- cubic ordered Ge0.125Si0.875 (space group #199): DD-RSH-CAM with spin-orbit coupling calculated energy band gap 1.02 eV
- wurtzite zinc telluride: DD-r2SCANH with spin-orbit coupling calculated energy band gap 2.26 eV; vs measured: ZnTe (P63mc): band gap 2.3 eV (nanostructure, micro-photoluminescence of single nanowires at room temperature)